{"compound": "cubic InAuZr", "space_group": "F-43m", "method": "HSEsol", "calculated bandgap [eV]": 0.7}
{"compound": "cubic FeMn₃Co₄", "space_group": "Im-3m", "method": "r2SCAN", "frequency of the lowest Γ-point optical mode (negative values denote imaginary frequencies) [1/cm]": 187.6}
{"compound": "orthorhombic AlNiW", "space_group": "Cmmm", "method": "SevenNet-l3i5 (machine-learned potential)", "remark": "doubtful: it relaxed to a cell whose proportions differ from the given one's by over 8%", "frequency of the lowest Γ-point optical mode (negative values denote imaginary frequencies) [1/cm]": 109.0}
{"compound": "rhombohedral InMoMg₂O₆", "space_group": "R3", "method": "SCAN", "remark": "doubtful: it includes the strain energy of another functional's geometry", "enthalpy of formation [eV per atom]": -2.4}
{"compound": "InGa5Al2As8", "space_group": "C2", "system": "at 3 GPa", "method": "HSE06", "lattice parameter along the a axis [Å]": 8.009, "cell parameter along the b axis [Å]": 11.31, "cell length c [Å]": 8.011, "density ρ [g/cm3]": 5.110, "⟨dNN⟩ [Å]": 2.435, "shortest Ga–neighbor distance in the first coordination shell [Å]": 2.406}
{"compound": "monoclinic ZrSe₃ (zirconium triselenide)", "space_group": "P2₁/m", "system": "[010]–[100] shear strain: +0.75%", "method": "LDA", "calculated bandgap [eV]": 0.4, "expt.": "unstrained ZrSe3 (P21/m): band gap = 1.1 eV (single crystal, 295 K, optical absorption)"}
{"compound": "tetragonal Ni₃Pt", "space_group": "I4/mmm", "system": "NSP calculation", "method": "SCAN+rVV10", "N(E) within ~0.4 eV of EF [states/eV per atom]": 1.886}
{"compound": "rhombohedral CuPt₃Ge₆", "space_group": "R-3m", "system": "at the lattice parameters of Pt₃CuSi₆", "method": "r2SCAN", "N(E) within ~0.2 eV of EF [states/eV per atom]": 0.253}